Calculated properties

GeSi7 in Pm, monoclinic, As substituting for Si (AsSi) (site 1 of 7), 1 in 28 by r2SCAN => lattice constant a 6.360 Å, b-axis lattice constant 3.852 Å, unit-cell parameter c 6.699 Å, average of the 4 shortest interatomic distances from the doping site 2.449 Å, lattice volume change on a per-atom basis 0.397 %
MnSbSe2I in C2/m, monoclinic by r2SCAN => lattice constant a 13.47 Å, b-axis lattice constant 4.044 Å, unit-cell parameter c 10.26 Å, angle between the a and c axes of the conventional cell 91.73 deg; vs experiment: a = 13.319, b = 4.036, c = 10.105 Å (153 K, X-ray diffraction, on the paper's own axes)
ilmenite-type LiNbO3 in R-3, rhombohedral, Zr substituting for Nb (ZrNb), 1 in 8 by PBEsol => lattice constant a 5.220 Å, unit-cell parameter c 14.15 Å, average of the 6 shortest interatomic distances from the doping site 2.094 Å, lattice volume change on a per-atom basis 1.009 %
Ge3N4 in I-43d, S substituting for N, 1 in 16 by PBEsol => lattice constant a 6.927 Å, average of the 3 shortest interatomic distances from the doping site 2.246 Å, lattice volume change on a per-atom basis 5.342 %
NbMoS2Se2 in P3m1, Sb substituting for Se (next to 3 Mo), 1 in 8 by PBE+D3(BJ) => lattice constant a 3.296 Å, unit-cell parameter c 12.21 Å, average of the 3 shortest interatomic distances from the doping site 2.781 Å, lattice volume change on a per-atom basis 0.238 %
InN in F-43m, Si substituting for In, 1 in 16 by r2SCAN => lattice constant a 4.956 Å, average of the 4 shortest interatomic distances from the doping site 1.797 Å, lattice volume change on a per-atom basis -2.901 %
NaSn5 in P-421m, tetragonal by r2SCAN => lattice constant a 6.337 Å, unit-cell parameter c 8.980 Å; vs experiment: a = 6.285, c = 8.794 Å
Al4As2PSb in Pm by PBE => lattice constant a 5.785 Å, b-axis lattice constant 4.099 Å, unit-cell parameter c 8.210 Å